DFT results

Formula	Symmetry	Case	Functional	Result	observed
BaTb2Te4	Pnma, orthorhombic	-	r2SCAN	high-frequency dielectric constant ε∞ (r2SCAN) 7.56	-
B2AsP	P-4m2, tetragonal	-	Slack's formula on r²SCAN's elastic constants	Slack-model lattice thermal conductivity κL at room temperature 185.6 W/m·K	-
CdZn3O4	P-43m	-	r²SCAN's bands fitted to HSE06's (with spin-orbit coupling)	input bandgap (HSE06+SOC) 1.91 eV	-
LiTi4N4	I4/m, tetragonal	-	G0W0 from r²SCAN	G0W0 electron lifetime at 2 eV 4.6 fs; electron IMFP at 2 eV (G0W0) 1.0 nm; electron IMFP at 5 eV (G0W0) 0.3 nm; G0W0 hole lifetime at 2 eV 2.9 fs; hole λ_inel (2 eV, G₀W₀) 0.7 nm	-
Ba3Zr2O7	I4/mmm, tetragonal	-	the Bethe-Salpeter equation (on r²SCAN's bands)	BSE-calculated electron–hole binding energy of the lowest-lying spin-singlet exciton 0.408 eV; singlet–triplet energy gap ΔEST 5.0 meV; oscillator strength of the first bright exciton along its strongest polarization direction 1.27 per nm³; first bright exciton's total oscillator strength 0.85 per nm³; energy of the first non-dark singlet exciton relative to the lowest singlet 81 meV; energy of the first bright exciton relative to the lowest singlet exciton 126 meV	-
Li2SnSe3	Cc	(111) surface	r2SCAN	surface energy γ 0.38 J/m^2	-
Sn2Te3	P-3m1, trigonal	-	PBEsol	bulk resistivity at room temperature 36.0 uOhm cm	-
Er6Ga2Al	Immm	-	r²SCAN+rVV10	V/N 25.4 Å³ per atom	-
Hf3ZrN2	C2/m, monoclinic	-	r2SCAN	G-modulus 99 GPa; elastic modulus 251 GPa	-
SnSi2O6	C2/c, monoclinic	-	r2SCAN	κph,a (300 K, r2SCAN BTE) 11.16 W/m·K; phonon thermal conductivity along b at room temperature from r²SCAN Boltzmann transport calculations 12.21 W/m·K; r2SCAN BTE lattice thermal conductivity along c at room temperature 16.34 W/m·K; Λ50 at room temperature (phonon BTE, r2SCAN) 76.2 nm; κL (avg., isotopically pure, 300 K, r2SCAN-BTE) 13.06 W/m·K; Γ_4ph/Γ_total of heat-carrying phonons at room temperature (r2SCAN, BTE) 8.0 %	-
TaMnSi	P-62m, hexagonal	-	r2SCAN	compression modulus 169 GPa	-
NaRh2O4	Pnma	-	r²SCAN, with independent particles	k (film, λ = 248 nm) 1.30; 248 nm refractive index (RI) of the film 2.53	-
Sc5WRu6	Cmmm	-	r2SCAN	G-modulus 85 GPa; elastic modulus 220 GPa	-
Sc2GaP	Cmcm, orthorhombic	-	r²SCAN+rVV10	compression modulus 91 GPa	-
In3Te2	R-3m, rhombohedral	-	r2SCAN	logarithmic average phonon frequency ω_log in r2SCAN 8.4 meV; clean-limit London penetration depth (r2SCAN) 55 nm; coherence length ξ of the defect-free superconductor calculated with the r2SCAN functional 1343 nm; λ⟨ω²⟩ (r2SCAN) 46 meV²	-
Sc6Fe2Hg	Immm, orthorhombic	-	r2SCAN	theoretical density 5.21 g/cm3; E_coh per atom 3.91 eV per atom; total DOS at the Fermi energy 0.92 per eV per atom	-
In5Se5Br	Pmn2_1, orthorhombic	-	HSE06	calculated electronic band gap 1.20 eV	-
spinel CdAl2S4	-	-	HSE06	calculated min. direct gap 3.54 eV; calculated Eg^SOC 3.49 eV	CdAl2S4 (I-4): band gap 3.82 eV (single crystal, 295 K, transmittance and reflectance); CdAl2S4 (I-4): optical gap 3.94 eV (assuming a direct transition, at 85 K, from optical transmittance and reflectance, on a single crystal)
CuZn2AlTe4	I-42m, tetragonal	-	r²SCAN+rVV10	LTC in the direction of easiest heat flow at room temperature from the phonon Boltzmann equation at the r2SCAN level 12.62 W/m·K	-
Ba2Ag5Hg	Cmcm, orthorhombic	-	r²SCAN+rVV10	theoretical density 8.09 g/cm3; formation energy ΔEcp relative to the most competing phases 26 meV per atom; E_coh per atom 2.87 eV per atom; total DOS at the Fermi energy 0.35 per eV per atom	-
Pm4HgS2	Cmcm, orthorhombic	(023) surface	r²SCAN+rVV10	surface energy γ 1.08 J/m^2	-
Ac2TeSe	R-3m, rhombohedral	-	r²SCAN+rVV10	compression modulus 62 GPa	-
CuNiV4O12	C2, monoclinic	-	r²SCAN+U	min ω_opt(Γ) 80 cm⁻¹	-
BiRhTe	P213	-	QSGW with the vertex	vertex-corrected QSGW band gap 0.36 eV; smallest direct gap in vertex-corrected quasiparticle self-consistent GW 0.60 eV	-
HgZn2Te3	Imm2	temperature: 600, bands: hse06, carriers: holes, doping: 19	strained cells' levels (r²SCAN, without spin-orbit coupling)	valence-band deformation potential 2.5 eV	-
CuS2Br6	P-1, triclinic	-	rev-vdW-DF2	theoretical density 4.13 g/cm3; formation energy ΔEcp relative to the most competing phases 39 meV per atom; total DOS at the Fermi energy 0.48 per eV per atom	-
Cd3BeSe4	P-43m, cubic	-	full matrix elements in PBEsol, on HSE06's bands	hole mobility calculated with full matrix elements 26 cm2/V·s	-
W3P	I-42m, tetragonal	-	PBEsol	theoretical density 16.79 g/cm3; formation energy ΔEcp relative to the most competing phases 56 meV per atom; total DOS at the Fermi energy 0.57 per eV per atom	-
CdIn4Sb4Se	R3m, rhombohedral	-	r²SCAN+rVV10	V/N 33.5 Å³ per atom	-
Sc2HfN3	P-3m1, trigonal	-	r2SCAN	theoretical density 7.52 g/cm3; formation energy ΔEcp relative to the most competing phases 13 meV per atom; E_coh per atom 6.95 eV per atom; total DOS at the Fermi energy 0.17 per eV per atom	-
Y2CSe	R-3m, rhombohedral	-	r2SCAN	V/N 20.2 Å³ per atom	-
Fe5GaAl4	P4/mmm, tetragonal	-	r2SCAN	G-modulus 81 GPa; elastic modulus 205 GPa	-